We ran PBEsol on VAu6Cu (Pmmm, #47) and found that its DOS near EF (about ±0.4 eV) is 0.718 states/eV per atom and its maximum local spin moment is 2.492 Bohr magnetons.

When wurtzite InSb (P63mc) is calculated with HSE06, the calculated largest spacing between adjacent energy levels near the Fermi level is 0.394 eV and the calculated HOMO-LUMO gap is 0.394 eV. Experimentally, InSb (zincblende, F-43m) has a band gap of 0.17 eV (300 K).

When the (10-10) surface of Sc3Rh2In3 (P-62m) (6.4 Å film) is calculated with PBEsol, the work function Φ is 3.57 eV.

When spinel manganese dioxide is calculated with r2SCANh (remark: not the ground state), the calculated largest spacing between adjacent energy levels near the Fermi level is 2.606 eV, the calculated HOMO-LUMO gap is 2.606 eV and the maximum local spin moment is 2.765 Bohr magnetons. Experimentally, MnO2 (P42/mnm) has an ordered moment of 2.34 μB (for Mn). Experimentally, MnO2 (β, P42/mnm) has a band gap of 0.26 eV.

When the (100) face of Sc2ZrAl5 (I4/mmm, #139) (10.2 Å film) is calculated with optB88-vdW (remark: doubtful: it includes the strain energy of another functional's geometry), the surface energy γ is 1.41 J m-2.

We ran HISS on Zn substituting for Pt in La2ScPt2 (P4/mbm) (1 in 12) and found that its DOS near EF (about ±0.4 eV) is 0.815 states/eV per atom.

We ran r2SCAN on the (010) face of AgTlS (Pnma, #62) (6.5 Å film) and found that its calculated band gap is 1.25 eV.

We ran SOGGA on Cs3Y3Zn3BiSe8 (P1) (close pair) (remark: doubtful: it includes the strain energy of another functional's geometry) and found that its pair interaction energy (negative = attractive) is -1.117 eV.

We ran PBEsol on the (101) face of LaCu2Zn4 (I4/mmm, #139) (12.1 Å film) and found that its surface energy γ is 1.49 J m-2.

When Mg2Hg4Se5S (P1, #1) is calculated with r2SCAN, the average bond length from Se to its 4 closest atoms is 2.640 angstrom.

When a V_{Te} (q = 0) center in Cs2TeI4 (I4/mmm, #139) (28-atom cell) is calculated with r2SCAN+D3(BJ)-ATM (remark: doubtful), the total spin moment per cell is 2 Bohr magnetons.

When Sr2HfZrSb4 (P2/m, #10) is calculated with HSE06 (remark: doubtful), the DOS near EF (about ±0.4 eV) is 0.134 states/eV per atom.